Simulation summary

When CuAlCOCl4 [P-1] (+0.5% uniaxial strain along [100]) is calculated with ωB97X (remark: doubtful: the cell may not be fully relaxed), the calculated band gap is 10.8 eV. We ran HSE06 on ordered AlSe0.5S0.5 [R3m] (lattice parameters set to In2SeS values) and found that its calculated band gap is 0.5 eV. When the Hf-Zr-Rh-Ga compound HfZr2Rh6Ga3 [Immm] (pressure: 5 GPa) is calculated with r2SCAN, the volume is 15 Å³ per atom. Experimentally, MgS (Fm-3m) at ambient pressure has a volume of 17.61 Å³/atom (diffraction). When magnesium sulfide (MgS) [P42/mnm] (pressure: 4 GPa) is calculated with PBEsol, the volume is 22 Å³ per atom. We ran PBEsol on strontium calcium antimonide (Sr2CaSb2) [Cmc21] and found that its mean electron effective mass is 0.29 electron masses. When 3R-MoSe2 [R3m] (ε_[0001] = -0.8%, uniaxial) is calculated with PET-MAD-S 1.6+D3(BJ) (machine-learned potential), the volume is 20 Å³ per atom. When Co3PtSi8 [Pm-3m] is calculated with PBEsol (remark: doubtful), the energy of mixing from CoSi2 and PtSi2 in the Fm-3m structure is 6.122 meV/atom. When NaLi2MoF6 [R-3] (-1.5% uniaxial strain along [0001]) is calculated with optB88-vdW, the largest spin moment on one atom is 2.537 μB. We ran PBEsol on Cd4 S1 Te4 Zn1 [R3m] and found that its volume is 31 Å³ per atom. When As1 Br2 Cd4 Sb1 [I-4] is calculated with r2SCAN (remark: without LO-TO splitting), the highest zone-center phonon frequency is 232 cm⁻¹. As measured, unstrained ScVO4 (I41/amd) has an optical gap of 3.49 eV (77 K, lowest band of the luminescence excitation spectrum). We ran LDA on scandium vanadium oxide (ScVO4) [P2/c] (ε_[010] = -0.8%, uniaxial) and found that its calculated smallest direct gap is 1.964 eV. We ran PBEsol on Ba3MgGe2 [Pn-3m] and found that its density of states within about 0.4 eV of the Fermi level is 0.684 states/eV per atom and its highest zone-centre vibration of the computed cell is 139.7 cm⁻¹. We ran LMBJ on Sr2TeH2 [I4/mmm] (remark: doubtful) and found that its mean electron effective mass is 0.50 electron masses. We ran r2SCAN on LiTiNO [Pmmn] and found that its calculated smallest direct gap is 1.410 eV. When ordered Sc0.5In0.5N [P3m1] is calculated with rSCAN, the mean electron effective mass is 0.22 electron masses. When Rh2Ni3 [Immm] is calculated with r2SCAN, the volume is 12 Å³ per atom. When Br4 Cl2 Na1 Te1 Tl1 [C2] is calculated with HLE16 (remark: doubtful), the mean electron effective mass is 2.08 electron masses. We ran vdW-DF2 on Au1 H4 N1 S4 W1 [I-4] and found that its volume is 18 Å³ per atom. When magnesium calcium sulfide (MgCa2S3) [Immm] is calculated with PBEsol, the volume is 21 Å³ per atom. When hafnium niobium nitride (Hf3NbN4) [P-6m2] is calculated with r²SCAN-L, the density of states within about 0.2 eV of the Fermi level is 0.359 states/eV per atom. When Ge7Sn [Cm] is calculated with GFN1-xTB (tight binding), the lowest optical phonon at the zone centre (negative if imaginary) is 42.70 cm⁻¹. When rubidium scandium oxide (RbScO2) [P4/nmm] is calculated with PBEsol, the formation energy is -2.8 eV per atom. We ran r²SCAN+SOC on Nb2CN [Pmma] and found that its calculated band gap is 0.0 eV. We ran HSE06 on As2 In4 N1 P1 [Amm2] and found that its volume is 24 Å³ per atom.